DFT results

When As1 In1 Se1 Sn1 [#160] is calculated with HSE06, the V/N is 31.6 Å³/atom.
We ran r²SCAN+U on Ba3 Ni1 O5 Sr1 [#129] and found that its V/N is 18.2 Å³/atom.
We ran r²SCAN+rVV10 on Be2 Se3 Zn1 [#160] and found that its V/N is 18.8 Å³/atom.
We ran r²SCAN+rVV10 on Ga1 O2 Tl1 [#155] and found that its V/N is 15.3 Å³/atom.
We ran r2SCAN on N7 Ti8 [#164] and found that its V/N is 10.0 Å³/atom.
Experimentally, Zr2Si (I4/mcm) has a volume of 19.39 Å³/atom (diffraction). We ran r2SCAN on Zr$_{2}$Si (dizirconium silicide) [#140] and found that its V/N is 19.4 Å³/atom.
When CuBe4CoO6 [R-3m] is calculated with r²SCAN+U, the V/N is 7.8 Å³/atom.
We ran r²SCAN+rVV10 on MgBeC [P4/nmm] and found that its V/N is 9.0 Å³/atom.